NiTe (R3m, no. 160) (spin-orbit: if heavy) was studied in the Boltzmann equation for a metal (r2SCAN, scaled by Ziman's formula, with PBEsol's spin-orbit correction), where its r2SCAN Ziman electron-phonon resistivity at 77 K, SOC-corrected where applicable equals 4.39 μΩ·cm.
Within r²SCAN, a (100)-oriented surface of Ca6AgIn2 (P4_2/mnm, no. 136) is found to have a specific surface energy of 0.6 J/m².
Within r²SCAN, a (01-18)-oriented surface of IrGaSi6 (R-3m, no. 166) is found to have a specific surface energy of 1.4 J/m².
Within r²SCAN, Al4CO4 (Cmc2_1, no. 36) is found to have a ΔEf of -2.5 eV atom⁻¹. In experiments on Al4CO4 (Cmc21), the formation enthalpy is -2303 kJ/mol (powder, 298.15 K, vapour pressure measurements).
TaCu3 (P4/nmm, no. 129) was studied in r2SCAN, Reuss's bound at 300 K, where its Reuss bulk modulus KR at room temperature (r2SCAN) equals 160.1 GPa.
A (100)-oriented surface of CuZnS2 (I-42d, no. 122) was studied in r²SCAN, where its specific surface energy equals 0.6 J/m².
Within r2SCAN+rVV10, Sr6Sn2NF (Fm-3m, no. 225) is found to have a lattice thermal conductivity κa at room temperature from r2SCAN BTE calculations of 1.72 W m⁻¹ K⁻¹, a b-axis lattice thermal conductivity at room temperature from the Boltzmann transport equation with r2SCAN of 1.72 W m⁻¹ K⁻¹, a κL along c at room temperature (r2SCAN-BTE) of 1.72 W m⁻¹ K⁻¹, a phonon mean free path at 50% cumulative lattice thermal conductivity at room temperature (BTE, r2SCAN) of 6.3 nm, an isotopically pure average lattice thermal conductivity at room temperature (r2SCAN, BTE) of 1.72 W m⁻¹ K⁻¹ and a fractional four-phonon contribution to the inverse lifetime of heat-carrying phonons at room temperature from Boltzmann transport theory at the r2SCAN level of 15.3 %.
Within r2SCAN+rVV10, from the Fermi surface, CdTe3 (Im-3m, no. 229) is found to have an average plasma frequency of 7.90 eV.
CsSnH3 (R3m, no. 160) was studied in DD-r2SCANH with spin-orbit coupling, where its calculated Eg equals 2.4 eV.
A (010)-oriented surface of BePO2N (Cc, no. 9) was studied in r²SCAN, where its specific surface energy equals 1.6 J/m².
Within DFT-LDA, MgSi2B2 (P-3m1, no. 164) is found to have a calculated Eg of 0.0 eV.
MgBeMn2Al4Mo3O16 (P3m1, no. 156) (temperature: 300) was studied in r²SCAN, where its fractional four-phonon contribution to the inverse lifetime of heat-carrying phonons at room temperature from Boltzmann transport theory at the r2SCAN level equals 3.7 % and its phonon mean free path at 50% cumulative lattice thermal conductivity at room temperature (BTE, r2SCAN) equals 103.1 nm.
A (110)-oriented surface of Ag2AuCrS4 (Pbam, no. 55) was studied in r²SCAN, where its specific surface energy equals 0.4 J/m².
YTa6O12 (Imm2, no. 44) was studied in r²SCAN, where its ΔEf equals -3.0 eV atom⁻¹.
BeI2 (Pna21) was studied in r²SCAN, where its D_calc equals 4.33 g cm⁻³, its ΔE vs. competing phases equals 20 meV per atom and its cohesive energy equals 2.75 eV atom⁻¹. As measured, BeI2 (phase not stated) has a cohesive energy of 165.6 kcal/mol (298 K). As measured, BeI2 (tetragonal) has a density of 4.2 g/cm³ (298 K).
Within r²SCAN, TbYSe2 (R-3m, no. 166) is found to have a modulus of rigidity (G) of 35 GPa and a Young's modulus of 91 GPa.
ScZr2Nb5Cu4 (P4/mmm, no. 123) (spin-orbit: if heavy) was studied in r2SCAN with the coupling to phonons, where its electronic heat capacity coefficient calculated with r2SCAN, after any correction for spin-orbit interaction equals 47.06 mJ/(mol K²).
CuNi6O12 (C2/m, no. 12) (double counting: following, bands: pbesol, kelvin: 600) was studied in PBEsol+DMFT at 600 K, paramagnetic, with an assumed rate for phonons, where its ρ (paramagnetic, DMFT, T = 600 K) equals 306 μΩ·cm and its Seebeck coefficient S of the paramagnetic phase at T = 600 K from DMFT equals -60 μV/K.
Within r2SCAN0, La2W3O12 (P-421m) is found to have a ΔEf of -2.8 eV atom⁻¹. When La2W3O12 (C2/c) is measured, the formation enthalpy is -4540 kJ/mol.
Within r²SCAN, In2Ga3O7 (R-3m, no. 166) is found to have a lowest plasma energy Ep over electric-field directions of 0.89 eV, a ratio of the second-largest to the largest principal plasma energy of 1, a planar-surface αs of 57 %, a luminous transmittance in daylight (10 nm film) of 98 %, a quasi-static Q_LSPR (−ε1/ε2) at 633 nm of 0.00 and a spectral reflectance at 633 nm of 7 %.
Within r2SCANh, ordered K0.875Na0.125NbO2F2 (P1, no. 1) is found to have a ΔEf of -3.1 eV atom⁻¹.
Within optB86b-vdW, Re2Os (P6_3/mmc, no. 194) is found to have a magnetic moment per atom of 0.0 μ_B/atom.
MgRhIn (P4_2/mmc, no. 131) was studied in PBEsol, harmonic, where its lowest zone-centre optic phonon wavenumber calculated with PBEsol (negative when imaginary) equals 81 1/cm, its highest Γ-point phonon frequency without LO-TO splitting (PBEsol) equals 303 1/cm, its minimum phonon wavenumber over wave vectors that double the unit cell (DFT-PBEsol, negative when imaginary) equals -20 1/cm, its PBEsol minimum phonon frequency ω_min (negative if imaginary, otherwise set to 0) equals -20 1/cm and its maximum phonon frequency (PBEsol) equals 311 1/cm.
Within G₀W₀@r2SCAN, Tl2Si2O5 (P63/mmc) is found to have a hole complexity factor (G0W0) of 3.0, a single-shot GW effective mass of holes in the lightest direction of 1.63 m_e, a one-shot GW effective mass of holes in the heaviest direction of 4.22 m_e, an assured p-type complexity factor calculated with G0W0 of 3.0 and an assured DOS mass md* for holes from G₀W₀ of 5.72 m_e.